Calculated properties

Calculations on tetragonal LaNdCuO4 [I4mm, #107] with DFT (PBE) yield a volume of 13.9 Å³/atom.

With DFT (PBE), we obtain for PtCo2Al6 [P4/mmm] (at 4 GPa) a volume of 15.4 Å³/atom.

With RPBE, we obtain for tetragonal GeInSbS4 [I-4m2, #119] a volume of 24.3 Å³/atom.

With PET-MAD-S 1.6+D3(BJ) (machine-learned potential), we obtain for wurtzite GaN [P63mc] (-0.5% uniaxial strain along [0001]) a volume of 11.2 Å³/atom. Experiment gives unstrained GaN (P63mc) a volume of 11.52 Å³/atom (diffraction).